Calculated properties

Task: estimate the PBEsol result for Pb3ZrTi2O9 (Cm) ((001)-plane biaxial strain: -0.5%).
Answer: volume 13 Å³ per atom

Q: What does LDA give for WMoV2O8 (Cmmm)?
A: The volume is 10 Å³ per atom.

Task: estimate the SevenNet-l3i5 (machine-learned potential) result for PdPtGaAl (P4mm) (remark: doubtful: it relaxed to a cell whose proportions differ from the given one's by over 8%).
Answer: volume 15 Å³ per atom

Task: estimate the PBE result for ZrRuCo5Ge6 (Cmm2).
Answer: volume 14 Å³ per atom

Q: What does PBEsol give for ZrTaC2 (Pmm2)?
A: The volume is 12 Å³ per atom.

Experimentally, Mo (Im-3m) has a volume of 15.57 Å³/atom (diffraction).
Q: What does PET-OMat-S (machine-learned potential) give for Mo (initial structure: Fmmm)?
A: The volume is 16 Å³ per atom.

Q: What does r2SCAN+rVV10 give for CdSSe4 (Pmn21)?
A: The volume is 32 Å³ per atom.

Q: What does PBEsol give for BaZrPCl (R3m)?
A: The volume is 24 Å³ per atom.

Q: What does PBEsol give for ordered Ge0.5Si0.5O2 (P-421m) ((001)-plane biaxial strain: +1.2%)?
A: The volume is 9 Å³ per atom.

In experiments on unstrained Mg3P2 (Pn-3m), the volume is 20.75 Å³/atom (diffraction).
Task: estimate the PBE result for Mg3P2 (Pn-3m) ((111)-plane biaxial strain: +1.5%).
Answer: volume 22 Å³ per atom

Q: What does PBEsol give for Ga2AlN3 (P63mc) (-1% biaxial strain in the (10-10) plane)?
A: The volume is 11 Å³ per atom.

Q: What does MACE-MPA-0+D3(BJ) (machine-learned potential) give for NaLaHf2O6 (I-42m)?
A: The volume is 13 Å³ per atom.

Q: What does PET-OMAD-S (machine-learned potential) give for ordered Hf0.75Ti0.25O2 (P-43m)?
A: The volume is 11 Å³ per atom.

Task: estimate the SevenNet-0 (machine-learned potential) result for Zr4RuPt3Si4 (Pm) (uniaxially strained by +2% along [010]).
Answer: volume 17 Å³ per atom

Q: What does PBEsol give for Hf2ZrNbN4 (Cmmm)?
A: The volume is 11 Å³ per atom.

Experimentally, TaNi2 (I4/mmm) at ambient pressure has a volume of 13.23 Å³/atom (diffraction).
Q: What does PBEsol give for TaNi2 (I4/mmm) (at 15 GPa)?
A: The volume is 12 Å³ per atom.